Mn2CaSb2 [P-3m1]; r2SCAN; maximum atomic magnetic moment μ_max 4.24 Bohr magnetons; saturation magnetization 0.00 T; ferromagnetic stabilization energy relative to the lowest competing magnetic order -235 meV per magnetic atom; vs measured: ordered moment = 3.38 μB (for Mn, by neutron diffraction, on a powder, where another study found 2.8 μB)